[PBE+D3(BJ)] MoPtS4 (P-3m1, no. 164), uniaxial strain ∥ [0001]: +2%, transverse dimensions constant: calculated bandgap energy = 0.0 eV
[GW (G0W0 from PBE)] zinc-blende tin carbide: calculated bandgap energy = 1.3 eV
[PBE] Li2Au3Cl6 (C2/m, no. 12), at p = 4.5 GPa: calculated bandgap energy = 0.0 eV
[PBE+SOC] Pb3C2Ge (P3m1, no. 156): calculated bandgap energy = 0.0 eV
[GW (G0W0 from PBE)] LuNbO4 (lutetium niobate) (P-4m2, no. 115) (remark: doubtful: the step to a band edge, which was taken from another method's bands, may not hold here): calculated bandgap energy = 1.1 eV
[GW (G0W0 from PBE)] BAlAs2 (P-4m2, no. 115): calculated bandgap energy = 1.3 eV
[HSE06@PBE] K2AgTlF6 (Fm-3m, no. 225): calculated bandgap energy = 1.8 eV
[r2SCAN] LaAlO3 (LAO) (I4/mcm, no. 140): calculated bandgap energy = 4.1 eV; vs observed: LaAlO3 (R-3c): band gap = 5.6 eV (single crystal, optical measurement)
[PBE] Zr4RuPt3Si4 (Pm, no. 6), uniaxial strain ε = +3% along [010]: calculated bandgap energy = 0.0 eV
[PBEsol] Pd6GaAl (P4/mmm), at 1.5 GPa: calculated bandgap energy = 0.0 eV
[GFN1-xTB (tight binding)] NbW2MoSe8 (P3m1, no. 156), at p = 4 GPa: calculated bandgap energy = 0.0 eV
[PBE] HfZrTi2O8 (Cmm2): calculated bandgap energy = 2.3 eV
[MS2] 2H-calcium digermanide: calculated bandgap energy = 0.0 eV
[LDA] HfS2 (hafnium disulphide), isolated sheet, uniaxially strained in-plane by +3%, normal to a shortest lattice vector: calculated bandgap energy = 1.1 eV
[HSE06@PBE] Bi2Te3 (bismuth(III) telluride), isolated sheet: calculated bandgap energy = 1.4 eV
[WC] Pt3TeS2Se3, isolated sheet, -2% equibiaxial in-plane strain: calculated bandgap energy = 1.3 eV
[HSE06@PBE] AlN (aluminum nitride), uniaxial strain ε = +0.75% along [11-20]: calculated bandgap energy = 5.5 eV; vs observed: unstrained AlN (wurtzite, P63mc): band gap = 6.2 eV (298 K)
[HSE06@PBE] GeZrO4 (P21/m, no. 11), uniaxial strain ε = -1% along [010]: calculated bandgap energy = 5.4 eV
[LDA] TiSiC2 (P63mc, no. 186): calculated bandgap energy = 0.9 eV
[r²SCAN+rVV10] WReO6 (P4/mmm): calculated bandgap energy = 0.0 eV
[B3LYP] Ba2TiSnO6 (P4/mmm, no. 123): calculated bandgap energy = 4.2 eV
[PBE] Ba2SrHf3O9 (Cmmm): calculated bandgap energy = 3.7 eV
[HSE06@PBE] Zn4SiS6 (Cc, no. 9): calculated bandgap energy = 2.7 eV
[HSE06@PBE] Li2SrSnS4 (I-42m, no. 121), uniaxial strain ε = +1.2% along [100]: calculated bandgap energy = 3.5 eV; vs observed: unstrained Li2SrSnS4 (I-42m): band gap = 3.1 eV (powder, optical absorption edge)